Calculated properties

[DFT-PBE] Rb2SiF6 (Fm-3m): electron effective mass m* = 0.54 m0
[DFT-PBEsol] TiNbAlC (P-6m2, #187): cell parameter a = 3.051 angstrom, unit-cell parameter c = 13.81 angstrom, ρ = 5.364 g/cm3, mean distance to the closest neighbouring atom = 2.303 angstrom
[DFT-r2SCAN] ZrTa3C4 (Pmmm, #47): ΔE_f = -0.83 eV per atom
[DFT-PBEsol] B1 NbC: DOS within ~0.4 eV of E_F = 0.360 states/eV per atom, intraband plasma frequency ω_p (isotropic average) = 7.574 eV, product of resistivity and electron mean free path, averaged over directions = 7.095 10⁻¹⁶ Ω m²
[DFT (LDA)] vacancy-ordered double perovskite Cs2SnCl6 (Fm-3m, #225), at 4.5 GPa (remark: doubtful): hole effective mass m_h* harmonically averaged over directions = 1.068 m0
[DFT-PBEsol] AlB2-type ZrB2 (P6/mmm, #191), at 7.5 GPa: DOS within ~0.2 eV of E_F = 0.100 states/eV per atom, VRH shear modulus G = 260.2 GPa, Hill-averaged Young's modulus = 595.8 GPa, C11 = 634.3 GPa, C12 = 71.33 GPa, C13 = 152.9 GPa [observed: ZrB2 (P6/mmm) at ambient pressure: shear modulus = 225 GPa (ceramic), Young's modulus = 450 GPa (ceramic), C11 = 567.8 GPa (single crystal, 300 K); ZrB2 (hexagonal, P6/mmm) at ambient pressure: C12 = 57 GPa, C13 = 121 GPa]
[DFT-PBEsol] NbSiAs (P4/nmm), -2.4% biaxial strain in the (001) plane (remark: doubtful: the k-mesh, or the interpolation on it, may be too coarse): intrinsic resistivity at 300 K = 28.6 uOhm cm [observed: unstrained NbSiAs (P4/nmm): resistivity = 410 μΩ cm (300 K)]
[DFT (LDA)] InB3P4 (P-4m2, #115): cell volume per atom = 14.0 Å3/atom
[PET-MAD-S 1.6+D3(BJ) (machine-learned potential)] ZnGeN2 (R-3m, #166), -2.4% biaxial strain in the (0001) plane: lowest zone-centre optic mode frequency (negative when imaginary) = 118.7 cm^-1, lattice thermal conductivity (κ_xx + κ_yy + κ_zz)/3 at 300 K = 11.22 W/m-K, lattice thermal conductivity perpendicular to the c axis at 300 K = 12.97 W/m-K, κ_L along the c axis at 300 K = 7.716 W/m-K, lattice thermal conductivity (κ_xx + κ_yy + κ_zz)/3 at 300 K with one isotope per element = 11.58 W/m-K
[DFT-PBE] AlB2-type ScB2 (P6/mmm): cell volume per atom = 10.0 Å3/atom [observed: volume = 10.08 Å³/atom (diffraction)]
[DFT-PBEsol] LiZnP (F-43m): cell parameter a = 5.674 angstrom, ρ = 3.756 g/cm3, mean distance to the closest neighbouring atom = 2.457 angstrom, mean interatomic distance between phosphorus and its 8 nearest neighbouring atoms = 2.457 angstrom [observed: a = 5.751 Å (powder, X-ray diffraction)]
[PET-OMAD-S (machine-learned potential)] rock-salt SrTe (remark: without LO-TO splitting): maximum zone-center phonon frequency (no LO-TO splitting) = 119 cm^-1
[DFT-r2SCAN] HfVCSi (P4/mmm), on the lattice of HfZrCSi: theoretical band gap = 0.00 eV
[DFT-PBEsol] rock-salt ZnS: ΔE_f = -0.56 eV per atom [observed: ZnS (phase not stated): formation enthalpy = -202.9 kJ/mol (298 K)]
[GLLB-SC] CsO (Immm), +2.4% biaxial strain in the (001) plane: theoretical band gap = 4.68 eV
[DFT-PBEsol] fcc Ir (Fm-3m): highest zone-center phonon frequency of the computed cell = 192.2 cm^-1, Poisson's ratio (Voigt–Reuss–Hill average) = 0.241, longitudinal acoustic velocity (polycrystalline average) = 5.600 km s⁻¹, polycrystalline transverse sound velocity = 3.272 km s⁻¹, Debye temperature from elastic wave velocities = 447.7 K [observed: Poisson's ratio = 0.26 (fcc, 293 K), longitudinal speed of sound = 5.38 km/s (298 K), transverse speed of sound = 3.29 km/s (polycrystal), Debye temperature = 420 K (low-temperature value)]